{"compound": "SnGaCo", "space_group": "F-43m", "system": "Zn-for-Ga substitution, 1 out of 8", "method": "revTPSS", "remark": "doubtful: it includes the strain energy of another functional's geometry", "energy of substitution [eV]": 0.45}
{"compound": "Sr2NiH5", "space_group": "I4mm", "system": "neutral Sr vacancy, 32-atom cell", "method": "DFT (PBEsol)", "N(E) within ~0.4 eV of EF [states/eV per atom]": 0.197}
{"compound": "(11-20)-oriented Cu2Pt surface", "space_group": "P-3m1", "system": "d_slab = 8.0 Å", "method": "r2SCAN meta-GGA", "work function φ [eV]": 4.73}
{"compound": "MnFeB2", "space_group": "Amm2", "system": "(010) surface, 5.8 Å film", "method": "r2SCAN meta-GGA", "N(E) within ~0.2 eV of EF [states/eV per atom]": 0.385, "spin polarization P close to the Fermi level [%]": -7.63, "maximum spin magnetic moment on a single atom [μB]": 3.348}
{"compound": "Th3Sb4", "space_group": "I-43d", "method": "HSE06 hybrid DFT", "computed maximum bandgap in the neighbourhood of the Fermi energy [eV]": 0.239, "computed highest occupied to lowest unoccupied eigenvalue gap [eV]": 0.239}
{"compound": "TlRb2Br3", "space_group": "Immm", "method": "MACE-MPA-0 (machine-learned potential)", "cell volume per atom [Å^3/atom]": 41.6}
{"compound": "Cu3Zr5", "space_group": "P4/mmm", "system": "neutral interstitial H, 32-atom simulation cell", "method": "r2SCAN meta-GGA", "remark": "doubtful: the cells may differ in a second way, such as a distortion that only some of them made, so their differences needn't come from the stated change", "N(E) within ~0.4 eV of EF [states/eV per atom]": 0.761}
{"compound": "(100)-oriented InCu4Au4 surface", "space_group": "I4/m", "system": "d_slab = 16.1 Å", "method": "r2SCAN meta-GGA", "remark": "doubtful", "N(E) within ~0.2 eV of EF [states/eV per atom]": 0.323}
{"compound": "Pb7S5SeTe", "space_group": "Imm2", "system": "neutral native Se interstitial, 28-atom supercell, referenced to the pure elements", "method": "DFT (PBEsol)", "remark": "doubtful: the cell may not be fully relaxed", "defect formation enthalpy ΔHf [eV]": 1.29}
{"compound": "Ca2SCl2", "space_group": "R-3m", "system": "nanosheet, 1L", "method": "HSE06+D3", "computed Eg (direct) [eV]": 5.492}
{"compound": "InLuI6", "space_group": "C2", "system": "nanosheet, 2-layer stack", "method": "rev-vdW-DF2", "electron affinity (EA) [eV]": 4.92}
{"compound": "AuCo2Si4", "space_group": "R-3m", "system": "Li-for-Au substitution, 1 out of 4", "method": "rev-vdW-DF2", "remark": "doubtful: it includes the strain energy of another functional's geometry", "energy of substitution [eV]": 0.21}
{"compound": "Pd9Y2Te", "space_group": "P4/mmm", "system": "Bi-for-Y substitution, 1 out of 4", "method": "BEEF-vdW", "remark": "doubtful: it includes the strain energy of another functional's geometry", "energy of substitution [eV]": 2.59}
{"compound": "SrMgGe", "space_group": "Pnma", "method": "r2SCAN meta-GGA", "computed maximum bandgap in the neighbourhood of the Fermi energy [eV]": 0.326, "computed highest occupied to lowest unoccupied eigenvalue gap [eV]": 0.326}
{"compound": "Pd2PtCo3", "space_group": "P3m1", "system": "Zn-for-Pd substitution (site 1 of 2), Zn doping level: 25%", "method": "r2SCAN meta-GGA", "N(E) within ~0.4 eV of EF [states/eV per atom]": 0.870, "spin polarization P close to the Fermi level [%]": -62.34, "cell spin magnetic moment [μB]": 12.82, "maximum spin magnetic moment on a single atom [μB]": 2.150}
{"compound": "grattarolaite (Fe3PO7)", "space_group": "R3m", "method": "DFT (PBEsol)", "remark": "not the ground state", "maximum spin magnetic moment on a single atom [μB]": 3.712, "observed": "ordered moment 4.3 μB (rhombohedral, non-centrosymmetric, powder, for Fe)"}
{"compound": "SnVBaF6", "space_group": "P1", "system": "neutral native Ba interstitial, 27-atom supercell, referenced to the pure elements", "method": "r2SCAN meta-GGA", "remark": "doubtful: it includes the strain energy of another functional's geometry", "defect formation enthalpy ΔHf [eV]": -0.13}
{"compound": "SrLi2AsH", "space_group": "Cmcm", "system": "neutral Sr monovacancy, 40-atom simulation cell", "method": "r2SCAN meta-GGA", "remark": "doubtful: the moment doesn't fit the electron count, so bands are partly filled on this k-mesh", "cell spin magnetic moment [μB]": 0.670, "maximum spin magnetic moment on a single atom [μB]": 0.067}
{"compound": "Sn6SiO8", "space_group": "F-43m", "system": "Mn-for-Sn substitution, Mn doping level: 8.33%", "method": "r2SCAN meta-GGA", "cell spin magnetic moment [μB]": 5, "maximum spin magnetic moment on a single atom [μB]": 4.133}
{"compound": "In3AlAs4", "space_group": "P3m1", "method": "r2SCAN meta-GGA", "computed Eg (direct) [eV]": 0.549}
{"compound": "RhRb2Cs2O4", "space_group": "Cm", "method": "MACE-MPA-0 (machine-learned potential)", "formation energy per atom [eV per atom]": -1.20}
{"compound": "YPt2In", "space_group": "P21/m", "system": "(010) surface, 8.7 Å film", "method": "SOGGA", "N(E) within ~0.2 eV of EF [states/eV per atom]": 0.455}
{"compound": "Ca3Ag2Ga", "space_group": "P4/mmm", "method": "GAM", "N(E) within ~0.4 eV of EF [states/eV per atom]": 0.618}
{"compound": "NiTi5Zr2Si8", "space_group": "Pm", "method": "HISS", "N(E) within ~0.4 eV of EF [states/eV per atom]": 0.351}
{"compound": "AuCs2As", "space_group": "Cmcm", "system": "neutral As monovacancy, 32-atom supercell, referenced to the pure elements", "method": "r2SCAN meta-GGA", "defect formation enthalpy ΔHf [eV]": 3.03}
{"compound": "In2Se5", "space_group": "C2/m", "method": "MS-PBEl", "remark": "doubtful: it includes the strain energy of another functional's geometry", "formation energy per atom [eV per atom]": -0.29}
{"compound": "Cu2AgAsS4", "space_group": "Fmm2", "method": "LAK", "computed Eg [eV]": 0.68}
{"compound": "Zr3Se4Te2", "system": "S substituting for Te in a sheet, 10% S", "method": "r2SCAN meta-GGA", "electron affinity (EA) [eV]": 5.01}
{"compound": "(100)-oriented KCO2H surface", "space_group": "Cmcm", "system": "d_slab = 11.7 Å", "method": "HLE17", "IP [eV]": 8.58}
{"compound": "(100)-oriented Cr4Mo surface", "space_group": "I4/m", "system": "d_slab = 12.9 Å", "method": "MS0", "work function φ [eV]": 4.29}
{"compound": "YTaN2O", "space_group": "Pmc21", "system": "(010) surface, 6.1 Å film", "method": "HSE06 hybrid DFT", "IP [eV]": 5.79}
{"compound": "BiSn5Se6", "space_group": "C2/m", "system": "Al-for-Sn substitution (site 3 of 3), 1 out of 20", "method": "HSE06 hybrid DFT", "remark": "doubtful: it includes the strain energy of another functional's geometry", "energy of substitution [eV]": -0.44}